First-principles data

Ca2Pd4SnSi3 (P-4m2), Ga substituting for Si (5-fold site), 1 in 12 by HISS → DOS near EF (about ±0.4 eV) 0.359 states/eV per atom
In6Cu3Co (P3m1, no. 156), neutral Cu self-interstitial, 30-atom simulation cell by LDA → DOS near EF (about ±0.4 eV) 0.339 states/eV per atom
D03 triiron silicide by HISS → DOS near EF (about ±0.4 eV) 0.553 states/eV per atom, spin polarization near EF -63.64 %, highest spin moment of any atom 3.056 μB [experiment: ordered moment 1.35 μB (DO3 ordered, for Fe, polarized neutron diffraction)]
AlTi3C (R-3m, no. 166), Bi-for-Ti substitution, 1 out of 21 by HSE03 → DOS near EF (about ±0.4 eV) 0.565 states/eV per atom
LaZn5Ga2 (Immm) by GGA-PBEsol → DOS near EF (about ±0.4 eV) 0.281 states/eV per atom
NbO-type molybdenum mononitride, O-for-N substitution, 1 out of 12 by HISS → DOS near EF (about ±0.4 eV) 0.235 states/eV per atom
MoNb2CN2 (P3m1, no. 156), neutral N antisite on the C site, 24-atom simulation cell by HSE → DOS near EF (about ±0.4 eV) 0.089 states/eV per atom
K2IrF6 (P-3m1) by GGA-PBEsol → DOS near EF (about ±0.4 eV) 0.566 states/eV per atom, spin polarization near EF -59.11 %, highest spin moment of any atom 0.550 μB
Ni7CoSi2Ge2 (Pm, no. 6), Ga-for-Si substitution (next to 10 Ni), 1 out of 4 by r2SCAN+rVV10 → DOS near EF (about ±0.4 eV) 0.458 states/eV per atom
Ru2GeSn (P4/mmm, no. 123) by optB88-vdW → DOS near EF (about ±0.4 eV) 0.339 states/eV per atom
Fe2CoGe (F-43m), Pd substituting for Co, 1 in 8 by rVV10 → DOS near EF (about ±0.4 eV) 0.633 states/eV per atom, spin polarization near EF -9.10 %, M_tot per cell 40.59 μB, highest spin moment of any atom 2.618 μB
Mo3TaSe7Te (P3m1, no. 156), Br-for-Te substitution, 1 out of 4 by r2SCAN+D3(BJ) (remark: doubtful: the cells may differ in a second way, such as a distortion that only some of them made, so their differences needn't come from the stated change) → DOS near EF (about ±0.4 eV) 0.255 states/eV per atom
SnHf5Sb2 (I4/mcm, no. 140) by GGA-PBEsol → DOS near EF (about ±0.4 eV) 0.712 states/eV per atom, arithmetic mean of the Voigt and Reuss shear moduli 53.90 GPa, Young's modulus (Voigt–Reuss–Hill average) 141.8 GPa, single-crystal elastic constant C11 231.5 GPa, single-crystal elastic constant C12 116.5 GPa, single-crystal elastic constant C13 67.79 GPa
W2Nb2Ge3Si5 (Pmm2, no. 25), neutral missing Nb atom (next to 2 Ge and 8 Si), 24-atom simulation cell by r²SCAN → DOS near EF (about ±0.4 eV) 0.283 states/eV per atom
HfTiMoSi6 (P2) by BEEF-vdW → DOS near EF (about ±0.4 eV) 0.294 states/eV per atom
Sc5SbSe4 (C2/m, no. 12) by GGA-PBEsol → DOS near EF (about ±0.4 eV) 0.551 states/eV per atom
HfTaSe2Te2 (P-1), neutral Te vacancy (next to 1 Hf and 2 Ta), 24-atom cell by HSE06+D3(BJ) → DOS near EF (about ±0.4 eV) 0.269 states/eV per atom
VPd3 (Pm-3m), Pb substituting for V, 25% Pb by r²SCAN (remark: not the ground state) → DOS near EF (about ±0.4 eV) 0.778 states/eV per atom, spin polarization near EF 52.20 %, M_tot per cell 4.714 μB, highest spin moment of any atom 1.789 μB
Al6Cu3NiCo2 (Cm, no. 8) by r²SCAN → DOS near EF (about ±0.4 eV) 0.296 states/eV per atom, spin polarization near EF -13.50 %
Sc2Pt4Zn3 (C2/m) by r²SCAN → DOS near EF (about ±0.4 eV) 0.315 states/eV per atom
BiAuPd14 (P4/mmm, no. 123) by TASK → DOS near EF (about ±0.4 eV) 1.262 states/eV per atom
Ni7Ge (Fm-3m), Si substituting for Ge, 1 in 4 by SOGGA11 → DOS near EF (about ±0.4 eV) 1.485 states/eV per atom, spin polarization near EF -37.94 %, M_tot per cell 10.87 μB, highest spin moment of any atom 0.588 μB
Nb3WTe8, sheet by GGA-PBEsol → DOS near EF (about ±0.4 eV) 0.866 states/eV per atom
Ni3ZrGe2Si2 (Pm, no. 6) by LDA → DOS near EF (about ±0.4 eV) 0.431 states/eV per atom